PET-OMAD-S+D3(BJ) (machine-learned potential) run on Be2ClInN2 in P-6m2, #187 finished: V/N = 11 Å^3/atom
MACE-MPA-0 (machine-learned potential) run on B4Fe3Ni in Imm2, #44, uniaxial strain ∥ [001]: -3% finished: V/N = 8 Å^3/atom
optB88-vdW run on ordered CdS0.25Se0.25Te0.5 in Pm, #6, biaxial ε∥ = +2.4%, (001) plane finished: V/N = 33 Å^3/atom
PET-OMAD-S (machine-learned potential) run on ordered Sn0.1Ge0.1Si0.8 in R3m, #160 finished: V/N = 22 Å^3/atom
PET-MAD-S 1.6 (machine-learned potential) run on lanthanum zirconate pyrochlore, uniaxial strain ∥ [110]: -3% finished: V/N = 14 Å^3/atom [experimental value: unstrained La2Zr2O7 (Fd-3m): volume 14.26 Å³/atom (diffraction)]
DFT (PBEsol) run on C2CoLu2Rh in Pmmm, #47, biaxial ε∥ = -1.5%, (100) plane finished: V/N = 14 Å^3/atom
rev-vdW-DF2 run on ordered Hf0.5Ti0.5GeSi in F222, #22 finished: V/N = 16 Å^3/atom
DFT (PBE) run on O4VW in Cmmm, #65, uniaxial strain ∥ [100]: +1.2% finished: V/N = 11 Å^3/atom
PET-OMat-S (machine-learned potential) run on FeO6Sr2Ti in Fm-3m, #225, uniaxial strain ∥ [110]: -1.5% finished: V/N = 12 Å^3/atom
DFT (PBEsol) run on paraelectric lithium niobate in R-3c, #167, biaxial ε∥ = -3%, (0001) plane finished: V/N = 10 Å^3/atom [experimental value: unstrained LiNbO3 (R-3c): volume 10.29 Å³/atom (diffraction)]
GFN1-xTB (tight binding) run on Ti2CN in R-3m, -2.4% uniaxial strain along [1-100] finished: V/N = 9 Å^3/atom
DFT-LDA run on CeO2 (cerium dioxide) in P4_2/mnm, #136 finished: V/N = 15 Å^3/atom [experimental value: CeO2 (Fm-3m): volume 13.19 Å³/atom (295 K, diffraction)]
DFT (PBEsol) run on AlSbV6 in P-6m2, #187, at 7.5 GPa finished: V/N = 14 Å^3/atom
DFT (PBEsol) run on Fe2Ni3Ru3 in Pmmm, #47, uniaxial strain ∥ [010]: -2.4% finished: V/N = 12 Å^3/atom
BLYP run on GeN2OSi in Cc, #9, uniaxial strain ∥ [010]: +2% finished: V/N = 14 Å^3/atom
DFT (PBEsol) run on B1 yttrium nitride finished: V/N = 14 Å^3/atom [experimental value: volume 14.50 Å³/atom (diffraction)]
DFT (PBE) run on CuInSn in I4/mmm, #139 finished: V/N = 22 Å^3/atom
r2SCAN meta-GGA run on MoO9W2 in Cmmm, #65, biaxial ε∥ = -2.25%, (001) plane finished: V/N = 14 Å^3/atom
PET-MAD-S 1.6+D3(BJ) (machine-learned potential) run on AlB5N5P in Cm finished: V/N = 12 Å^3/atom
SCAN run on rock-salt sodium hydride, biaxial ε∥ = -0.5%, (001) plane finished: V/N = 14 Å^3/atom [experimental value: unstrained NaH (Fm-3m): volume 14.53 Å³/atom (diffraction)]
DFT (PBE) run on CaCuOS in Pmmm, #47, at 3 GPa finished: V/N = 16 Å^3/atom
MACE-MPA-0 (machine-learned potential) run on InN3ScY in P3m1, #156, biaxial ε∥ = -1.6%, (11-20) plane finished: V/N = 13 Å^3/atom
PET-OMat-S (machine-learned potential) run on WSiC2 in Cm, -1.6% biaxial strain in the (001) plane finished: V/N = 12 Å^3/atom
r2SCAN meta-GGA run on AgLiO in I4/mmm, #139, relaxed from I4/mmm finished: V/N = 13 Å^3/atom
PET-MAD-S 1.6 (machine-learned potential) run on zinc-blende aluminum phosphide in F-43m, #216 finished: V/N = 21 Å^3/atom
DFT (PBE) run on Co9Ge2Nd in I4_1/amd, #141 finished: V/N = 13 Å^3/atom
DFT (PBE) run on Pd2PrSb2 in I4/mmm, #139 finished: V/N = 23 Å^3/atom
r2SCAN meta-GGA run on CdF2 (cadmium fluoride) in P3_121, #152 finished: V/N = 13 Å^3/atom [experimental value: CdF2 (Fm-3m): volume 13.03 Å³/atom (diffraction)]
DFT (PBEsol) run on cubic perovskite BaNbO3 in Pm-3m, #221 finished: V/N = 14 Å^3/atom [experimental value: volume 13.18 Å³/atom (diffraction)]
DFT (PBE) run on Cl2OSr2 in Cmmm, #65, at 6 GPa finished: V/N = 22 Å^3/atom
DFT (PBEsol) run on N7Sc5Y2 in R-3m, #166, biaxial ε∥ = -1.5%, (0001) plane finished: V/N = 12 Å^3/atom
rev-vdW-DF2 run on Pb3P2As4Cl4 in P3m1 finished: V/N = 27 Å^3/atom